Hf6FeSn2 (P-62m): theory against experiment

Lattice constant a
- lab: 7.901 Å (polycrystal, powder X-ray diffraction)
- calculated, DFT (r2SCAN): 7.96 Å

Lattice constant c
- lab: 3.426 Å (polycrystal, powder X-ray diffraction)
- calculated, DFT (r2SCAN): 3.377 Å